Q: What does GGA-PBEsol give for As3Ti4 in I-43d?
A: The volume is 16 A^3/atom.

Q: What does GGA-PBEsol give for N2Zr3 in R-3c?
A: The volume is 14 A^3/atom.

Q: What does r²SCAN+U give for Li2FeCrO4 in C2/m?
A: The volume is 9 A^3/atom.

Task: estimate the r²SCAN+rVV10 result for MgBe2P2 in P-3m1.
Answer: volume 14 A^3/atom

Q: What does r²SCAN+rVV10 give for Sb2TeS2 in Pnma?
A: The volume is 28 A^3/atom.

Q: What does r²SCAN+rVV10 give for NbO10V3 in P-4m2?
A: The volume is 13 A^3/atom.

Task: estimate the r2SCAN meta-GGA result for ordered Mg1.5Zn0.5Au in P-3m1.
Answer: volume 17 A^3/atom

In experiments on Hg4S6Si (Cc), the volume is 22.96 Å³/atom (diffraction).
Q: What does r²SCAN+rVV10 give for Hg4S6Si in Cc?
A: The volume is 23 A^3/atom.

Q: What does r²SCAN+U give for NiO6TeTi in P42nm?
A: The volume is 11 A^3/atom.

Task: estimate the r2SCAN meta-GGA result for MgPt3O6 in Cmmm.
Answer: volume 11 A^3/atom

Q: What does r²SCAN+rVV10 give for SbSc4Te4 in C2/m?
A: The volume is 28 A^3/atom.

Q: What does r2SCAN meta-GGA give for Ca7CoO48Pt24 in Cmmm?
A: The volume is 12 A^3/atom.

Task: estimate the r2SCAN meta-GGA result for Cu16Fe8SbSi7Se32 in C2.
Answer: volume 21 A^3/atom

Q: What does r2SCAN meta-GGA give for Co4GaGe3 in R3?
A: The volume is 12 A^3/atom.

Q: What does r2SCAN meta-GGA give for Cd3GeK2P4 in P-3m1?
A: The volume is 25 A^3/atom.

Q: What does r2SCAN meta-GGA give for Fe15Pt40Zr in P1?
A: The volume is 15 A^3/atom.

In the lab, AgGaTe2 (I-42d) shows a volume of 29.51 Å³/atom (diffraction).
Q: What does r²SCAN+rVV10 give for chalcopyrite AgGaTe2?
A: The volume is 30 A^3/atom.

Task: estimate the r2SCAN meta-GGA result for Nb3Ni in Pm-3n.
Answer: volume 16 A^3/atom

Measurements on K2Te3 (Pnma) find a volume of 38.32 Å³/atom (diffraction).
Task: estimate the r²SCAN+rVV10 result for K2Te3 in Cmc21.
Answer: volume 37 A^3/atom

Q: What does r²SCAN+U+rVV10 give for Ba16PbMn7I48 in P-1?
A: The volume is 40 A^3/atom.

Q: What does r²SCAN+U give for scheelite-type EuMoO4?
A: The volume is 14 A^3/atom.

Q: What does HSEsol give for Ag32Se32TiZr7 in I-42m?
A: The volume is 25 A^3/atom.

Experiment gives MgNi2 (P63/mmc) a volume of 13.29 Å³/atom (diffraction).
Task: estimate the r2SCAN meta-GGA result for C36 Laves phase MgNi2.
Answer: volume 13 A^3/atom

Q: What does HSEsol give for Ca4O5Zn in R-3m?
A: The volume is 12 A^3/atom.